Simulation summary

Zr4N3 in I4/mmm by DFT-LDA (remark: doubtful: it includes the strain energy of another functional's geometry) → E_f -1.9 eV per atom
lanthanum yttrium oxide La5YO9 in #156 by DFT (PBEsol) → mean atomic volume 16 Å³ per atom
cubic Th3P4-type titanium(IV) nitride by GW (G0W0@r2SCAN) → theoretical energy band gap 0.9 eV; vs observed: Ti3N4 (phase not stated): optical gap = 0.93 eV
SrNiSn3 in I4mm by DFT-LDA → mean atomic volume 23 Å³ per atom; vs observed: volume = 24.44 Å³/atom (diffraction)
otavite (CdCO3) in R-3c, at 1.5 GPa by r2SCAN meta-GGA → shear modulus (VRH average) 37.13 GPa, Hill Young's modulus E_H 100.5 GPa, C11 206.6 GPa, C12 109.5 GPa, C13 89.81 GPa
orthorhombic nickel germanide, -0.8% biaxial strain in the (010) plane by MACE-MPA-0 (machine-learned potential) → strain energy per atom 0.592 meV per atom, average in-plane normal stress (+ tensile, − compressive) -0.863 GPa
cadmium mercury sulfide CdHg2S3 in #36 by r2SCAN+D4 → mean atomic volume 26 Å³ per atom
Y2MoO2 in I4/mmm by DFT (PBEsol) (remark: not the ground state) → bulk modulus 82 GPa
tetragonal Mn3Ga, +2% uniaxial strain along [001] by r2SCAN meta-GGA → net magnetic moment μ 0.5 μ_B/atom; vs observed: unstrained Mn3Ga (D0_22, I4/mmm): saturation moment per atom = 0.1 μB
Hf4Ta4Se3S in #107 by r2SCAN+D3(BJ) → electronic density of states near the Fermi level (within about 0.4 eV) 0.484 states/eV per atom
Al4Se3SCl4 in #1 by vdW-DF-cx → theoretical energy band gap 3.6 eV
BaPt2As in I-42d, at 1.5 GPa by BEEF-vdW → electronic density of states near the Fermi level (within about 0.2 eV) 0.302 states/eV per atom
titanium osmium telluride TiOsTe in #216 by DFT (PBEsol) → shear modulus (VRH average) 63.91 GPa, Hill Young's modulus E_H 171.0 GPa, C11 258.3 GPa, C12 133.8 GPa, C44 65.03 GPa
lead cadmium sulfide PbCd2S3 in #44, +3% uniaxial strain along [001] by r2SCAN meta-GGA → theoretical E_g (direct) 2.207 eV
zirconium vanadium iodide ZrVI6 in #162, at 2 GPa by r2SCAN+D3(BJ) (remark: not the ground state) → minimum optical phonon frequency ω_min at the Γ point (imaginary modes negative) 58.25 cm⁻¹
Pb3C2Ge in #8 by r2SCAN meta-GGA → unit-cell edge length a 6.959 Å, b 12.02 Å, c-axis lattice parameter 3.931 Å, density 8.795 g cm⁻³, avg. NN distance r_NN 2.382 Å, average distance d_avg from Pb to the 2 nearest atoms 2.337 Å
VAu7 intermetallic in #225 by HSE06 hybrid DFT → E_f -0.1 eV per atom
Hg2Cd2Se3Te in P-4m2 by PET-OMat-S (machine-learned potential) → mean atomic volume 32 Å³ per atom
indium nitride, +1.8% shear strain between [1-100] and [11-20] by MS2 → strain energy per atom 0.892 meV per atom, shear stress component 1.012 GPa
Ta4AuSiC2 in P-6m2 by PET-MAD-S 1.6 (machine-learned potential) → E_f -0.6 eV per atom
palladium selenide Pd4Se in #114 by HSE06 hybrid DFT → theoretical energy band gap 0.0 eV; vs observed: band gap = 0 eV (a metal, no gap)
Ga6P2As3Sb in #115 by HSE06 hybrid DFT → theoretical E_g (direct) 1.239 eV
rock-salt cadmium oxide by r2SCAN+D3(BJ) (remark: doubtful: the gap is so narrow that the bands may be crossed or inverted) → theoretical energy band gap 0.1 eV; vs observed: optical gap = 2.5 eV
ZrPtSn in F-43m by PET-OMAD-S (machine-learned potential) → mean atomic volume 21 Å³ per atom